First-principles data

crystal, symmetry, case, theory, remark, result, experiment
Cd5MgS2Te4, P3m1, at 3 gigapascals, r²SCAN+D3(BJ)-ATM, -, calculated VBM–CBM gap 0.7 eV, -
AlGa7, Fm-3m, -, hybrid DFT (HSE06), -, calculated VBM–CBM gap 0.0 eV, -
PtSc, Cmcm, -, DFT-PBEsol, -, mean density of states in a window of roughly ±0.2 eV centred on E_F 0.731 states/eV per atom; average v_F 3.962 10⁵ m/s; Drude plasma energy ħω_p averaged over directions 4.888 eV; mean ρ_0 × λ over crystal directions 10.40 10⁻¹⁶ Ω m², -
half-Heusler PdScSb, F-43m, -, RPA@r²SCAN, -, heat of formation -1.1 eV/atom, -
Cu2PdFe, P4mm, -1% [100] uniaxial strain, DFT (r2SCAN), -, lowest ω_opt(Γ) (< 0 if imaginary) 114.1 1/cm, -
Co2ZrAs2, I4/mmm, lattice fixed to that of ZrCo2P2, hybrid DFT (HSE06), without LO-TO splitting, maximum zone-center phonon frequency (no LO-TO splitting) 417 1/cm, -
LiAgGa2Se4, I-42m, -, r²SCAN+D3(BJ), -, calculated VBM–CBM gap 1.1 eV, "Li0.5Ag0.5GaSe2 (alloy, I-42d): band gap = 2.2 eV"
zinc blende ZnSe, F-43m, "+2% biaxial strain in (110), no Poisson relaxation", DFT-PBEsol, -, calculated VBM–CBM gap 1.0 eV, unstrained ZnSe (F-43m): band gap = 2.82 eV
SnGa2Te4, C2/m, -, DFT (r2SCAN), doubtful: this method may have relaxed the cell to another structure than the given one; without LO-TO splitting, maximum zone-center phonon frequency (no LO-TO splitting) 233 1/cm, -
SnZr3O8, I-42m, -, RPA@r²SCAN, doubtful: the cell and its end members may not have kept one structure, enthalpy of mixing ΔH_mix from the P42/nmc end members ZrO2 and SnO2 -14.03 meV atom⁻¹, -
HgAu2SiSSe3, Cm, -, hybrid DFT (HSE06), -, V/N 26 Å³ per atom, -
AgBaCl6, R-3m, -, hybrid DFT (HSE06), -, heat of formation -1.0 eV/atom, -